In experiments on PdAu3 (alloy, Fm-3m), the formation enthalpy is -32 kJ/mol (298 K, direct reaction calorimetry).
Task: estimate the r2SCAN result for L12 PdAu3 (Pm-3m).
Answer: formation energy -0.1 eV/atom

Task: estimate the r2SCAN+rVV10 result for orthorhombic LuTe₃ (lutetium tritelluride) (Cmcm).
Answer: bulk modulus 48 GPa

Q: What does r2SCAN give for RbPu2O7 (Imma)?
A: The formation energy is -2.4 eV/atom.

Task: estimate the r2SCAN+U result for monoclinic Pu₂F₅ (C2/c).
Answer: mean Bader charge (Pu) 2.04 e and mean Bader charge (F) -0.81 e

Task: estimate the r2SCAN result for orthorhombic PuMoB₄ (Pbam).
Answer: states at Fermi level with spin-orbit coupling 0.47 per eV per atom

Experiment gives NaAlSiO4 (nepheline, P63) a formation enthalpy of -2092.1 kJ/mol (298 K, from the elements, adjusted for consistency with phase equilibria).
Task: estimate the r2SCAN result for orthorhombic NaAlSiO₄ (Pca2₁).
Answer: formation energy -3.0 eV/atom

Task: estimate the r2SCAN+U result for orthorhombic NH₄MnF₃ perovskite.
Answer: field gradient Vzz (N) -0.25 ×10²¹ V/m², field gradient's asymmetry (N) 0.91, quadrupole coupling size (N) 0.121 MHz, highest NQR line (N) 0.119 MHz, field gradient Vzz (Mn) 1.48 ×10²¹ V/m² and field gradient's asymmetry (Mn) 0.03

Task: estimate the r2SCAN result for rhombohedral Ti₃Pt₄ (R-3).
Answer: colour CIELAB (L*) 77, colour CIELAB (a*) 0.00, colour CIELAB (b*) 1 and colour CIELAB (C*) 1

Q: What does r2SCAN+rVV10 give for rhombohedral FrAmBr₆ (R-3m)?
A: The electrons per atom (filled shells, Am 6d) is 2.4, the electrons per atom (filled shells, Am 5f) is 6.1, the band centre from the valence band top (filled shells, Am 5f) is -1.49 eV, the electrons per atom (filled shells, Br 4p) is 5.2 and the band centre from the valence band top (filled shells, Br 4p) is -1.55 eV.

Task: estimate the r2SCAN result for cubic Ni₃VS₄ (P-43m).
Answer: states at the Fermi level per eV per atom of its element (Ni 3d) 0.55, states at the Fermi level per eV per atom of its element (V 3d) 0.23 and states at the Fermi level per eV per atom of its element (S 3p) 0.11

Q: What does r2SCAN give for tetragonal TiV₄Cr (P4/mmm)?
A: The electrons per atom (filled shells, Ti 3d) is 3.0, the band centre from the Fermi level (filled shells, Ti 3d) is -1.49 eV, the electrons per atom (filled shells, V 3d) is 3.9, the band centre from the Fermi level (filled shells, V 3d) is -1.64 eV, the electrons per atom (filled shells, Cr 3d) is 5.2 and the band centre from the Fermi level (filled shells, Cr 3d) is -1.71 eV.

Task: estimate the r2SCAN result for orthorhombic SrAg₄Ga (Cmmm).
Answer: unscreened plasma energy of free electrons 6.42 eV, least unscreened plasma energy over polarisations 4.86 eV, lowest plasmon 7.72 eV, plasmonic quality −ε1/ε2 at 633 nm 1.3, sunlight absorbed by an opaque piece 24 % and daylight through a 10 nm film 41 %